DFT results

InGaS3 in R3c; HSE06@PBE (remark: doubtful: the step to a band edge, which was taken from another method's bands, may not hold here); calculated energy band gap 0.94 eV; vs expt.: InGaS3 (P61): band gap = 2.73 eV (imaging spectroscopic ellipsometry)
Mn5Si3-type Y5Si3, -1.5% axial strain along [0001] at fixed cross-section; PET-OMAD-S (machine-learned potential); elastic strain energy 1.821 meV atom⁻¹; uniaxial stress σ (positive in tension) -1.633 GPa
AuBiTe2O8 in P2; GGA-PBEsol (remark: doubtful: the cell's symmetry or starting geometry may have kept it from a lower structure); lattice constant a 5.206 angstrom; cell parameter along the b axis 6.600 angstrom; c lattice constant 5.377 angstrom; density ρ 7.239 g/cm3; average nearest-neighbour interatomic distance 1.965 angstrom; conventional-cell β 101.5 degrees
Ti3Mo3C2N4 in P-3m1; vdW-DF-C09 (remark: doubtful: it includes the strain energy of another functional's geometry); E_form -0.94 eV atom⁻¹
cubic perovskite BaVO3; HSEsol; calculated energy band gap 0.00 eV
Ba2ZrTiO6 in P4mm, biaxial ε_∥ = +1%, (001) plane; GGA-PBE; lattice constant a 5.868 angstrom; c lattice constant 4.215 angstrom; density ρ 5.832 g/cm3; average nearest-neighbour interatomic distance 2.167 angstrom; minimum first-shell coordination distance d_min of O 1.803 angstrom; longest center-to-vertex distance in the O coordination polyhedron 2.138 angstrom
willemite-II Si3N4 in I-43d, +2% uniaxial strain along [001]; GGA-PBE; calculated E_g^dir 4.169 eV; vs expt.: unstrained Si3N4 (c (cubic), Fd-3m): band gap = 4.8 eV
Mn2SSe in R-3m, +4.5% biaxial strain in the (0001) plane; SevenNet-0 (machine-learned potential); elastic strain energy 28.68 meV atom⁻¹; average in-plane stress (tensile positive) 5.374 GPa
InGaSnO5 in P2/m, -1.5% biaxial strain in the (001) plane; GGA-PBE; elastic strain energy 4.751 meV atom⁻¹; average in-plane stress (tensile positive) -3.640 GPa
Li2ZnSnSe4 in I-4, biaxially strained by +2% in the (001) plane, cell otherwise fixed; optB88-vdW; hole effective mass (harmonic mean over directions) 0.428 m_e; elastic strain energy 4.298 meV atom⁻¹; average in-plane stress (tensile positive) 1.294 GPa
ordered MoS0.8Se1.2 in P-3m1; rev-vdW-DF2; E_form -0.58 eV atom⁻¹
ordered WS0.5Se1.5 in P3m1, biaxial ε_∥ = -0.75%, (0001) plane; GFN1-xTB (tight binding); calculated energy band gap 1.39 eV
In3Al2N5 in Imm2; DFT-LDA; calculated E_g^dir 0.762 eV; vs expt.: Al0.40In0.60N (alloy, P63mc): optical gap = 2.3 eV (film, 298 K, apparent gap, high residual carrier concentration, optical transmittance)
ZnTe in F-43m, -1.5% uniaxial strain along [110]; GGA-PBE; elastic strain energy 1.276 meV atom⁻¹; uniaxial stress σ (positive in tension) -0.934 GPa
Ag2MnCoO3 in P2_12_12_1; PBE+U; lattice constant a 6.343 angstrom; cell parameter along the b axis 6.544 angstrom; c lattice constant 10.24 angstrom
W3ZrS3Se5 in P3m1; DFT-LDA; density of states N(E) averaged over approximately E_F ± 0.4 eV 0.188 states/eV per atom